B2 NiMn (Pm-3m) | r2SCAN meta-GGA | electronic density of states near the Fermi level (within about 0.2 eV): 0.519 states/eV per atom | Fermi velocity averaged over the Fermi surface: 4.692 10⁵ m/s | spin polarization ratio near the Fermi energy: -40.84 % | maximum site-projected spin moment: 3.857 Bohr magnetons
Cd3Zn2Al (Cmmm, No. 65) | PBEsol+D3(BJ) | electronic density of states near the Fermi level (within about 0.2 eV): 0.297 states/eV per atom
Nb7Au (P4/mmm) | r2SCAN meta-GGA | lattice constant a: 6.520 Å | c: 3.370 Å | crystal density: 9.823 g/cc | average distance from each atom to its closest neighbor: 2.834 Å
Mg2LaAg (F-43m, No. 216) | optPBE-vdW | electronic density of states near the Fermi level (within about 0.2 eV): 0.611 states/eV per atom | Fermi velocity averaged over the Fermi surface: 3.498 10⁵ m/s | Voigt–Reuss–Hill shear modulus: 16.37 GPa | Young's modulus (Voigt–Reuss–Hill average): 43.78 GPa | elastic constant C11: 61.35 GPa | elastic constant C12: 36.67 GPa
Hf2RhAu3 (P4mm, No. 99), uniaxial ε_[110] = +1%, ε⊥ = 0 | HISS | computed electronic band gap: 0.0 eV
TiPt2S2Se4 (C2/m, No. 12), lattice fixed to that of HfPt2S2Se4 | r2SCAN+D3(BJ) | computed minimum vertical band gap: 0.618 eV
SrAgO2 (P4/mmm) | DFT (PBEsol) | electronic density of states near the Fermi level (within about 0.2 eV): 0.154 states/eV per atom | Fermi velocity averaged over the Fermi surface: 8.318 10⁵ m/s | Voigt–Reuss–Hill shear modulus: 51.76 GPa | Young's modulus (Voigt–Reuss–Hill average): 133.6 GPa | elastic constant C11: 274.6 GPa | elastic constant C12: 124.0 GPa
MnCuZn6 (P4/mmm), +2% biaxial strain in the (001) plane | PBEsol+SOC | total magnetic moment per atom: 0.4 Bohr magnetons per atom
PdAuPtSn2 (P3m1, No. 156) | DFT (PBEsol) | electronic density of states near the Fermi level (within about 0.2 eV): 0.338 states/eV per atom
Zr2ZnIn (P4/mmm, No. 123) | OFR2 | electronic density of states near the Fermi level (within about 0.4 eV): 0.810 states/eV per atom
BiPSe2I2 (Pm) | DFT-LDA | volume: 31 Å³ per atom
GeAs2Te4 (R-3m, No. 166), +2.4% biaxial strain parallel to (0001) | r2SCAN+rVV10+SOC | average in-plane normal stress (+ tensile, − compressive): 2.103 GPa
IrCu3 (Pmmm, No. 47) | DFT-LDA | heat of formation: 0.1 eV per atom
CrHfAs2 (P-3m1, No. 164) | WC | total magnetic moment per atom: 0.0 Bohr magnetons per atom
GaSb4P2As3 (I-4m2) | HSE06 hybrid DFT | computed electronic band gap: 0.0 eV
GaY4N5 (Imm2, No. 44) | PET-OMat-S+D3(BJ) (machine-learned potential) | volume: 17 Å³ per atom
CsNaZn2Sb2 (P-3m1) | DFT (PBEsol) | volume: 30 Å³ per atom
rhombohedral BiFeO3 (R3c, No. 161) | DSH | computed minimum vertical band gap: 4.123 eV | maximum site-projected spin moment: 4.284 Bohr magnetons; vs experiment: ordered moment = 3.9 μB (for Fe, give or take 0.2, including the spin that spreads onto neighbouring oxygen, at 5 K, by inelastic neutron scattering, on a single crystal)
ellisite (Tl3AsS3) (R3m, No. 160) | HSE06 hybrid DFT | computed electronic band gap: 1.7 eV
Ir2Au (Fd-3m, No. 227) | r2SCAN+rVV10 | total magnetic moment per atom: 0.5 Bohr magnetons per atom
CdPb3S3Se (Pmmm, No. 47) | r2SCAN meta-GGA | electron band mass: 0.29 m0
CuNi4Zn5 (P4/mmm, No. 123) | DFT (PBEsol) | electronic density of states near the Fermi level (within about 0.2 eV): 0.335 states/eV per atom | Voigt–Reuss–Hill shear modulus: 65.72 GPa | Young's modulus (Voigt–Reuss–Hill average): 173.9 GPa | elastic constant C11: 245.7 GPa | elastic constant C12: 97.74 GPa | elastic constant C13: 150.6 GPa
Mg2HgCd3S3Te3 (P31m) | DFT (PBEsol) | bulk elastic modulus: 47 GPa
TaW3Ni2 (Fmm2, No. 42) | DFT (PBEsol) | electronic density of states near the Fermi level (within about 0.2 eV): 0.838 states/eV per atom